Computed values

crystal, symmetry, system, theory, theoretical Eg [eV], experiment
BiCl2CuS(100) slab, Cmcm, film 8.0 angstroms in thickness, HSEsol, 2.0, "bulk BiCl2CuS (Cmcm): band gap = 1.44 eV (polycrystal, optical transmission)"
Bi2S3, R-3m, "2D slab, thickness of 3 layers", HSE06@PBE, 1.3, bulk Bi2S3 (Pnma): band gap = 1.3 eV (298 K)
MoO4W, -, 2D slab, DFT-PBEsol, 1.2, -
Ge2Si, Imma, "(100) surface, 7.9 Å film, hydrogen-capped", revPBE, 1.3, -
Cl18GePb3Si2, R32, -, PBE+D3(BJ), 2.2, -
α-quartz O2Si, P3_121, -, DFT-PBE, 5.7, "band gap = 9.0 eV (quartz, approximate)"
Al2PSb, R3m, "(11-20) surface, 12.4 Å film", LAK, 1.0, -
YSc3In4Al4N12, P3m1, -, PBE0+D3(BJ), 3.6, -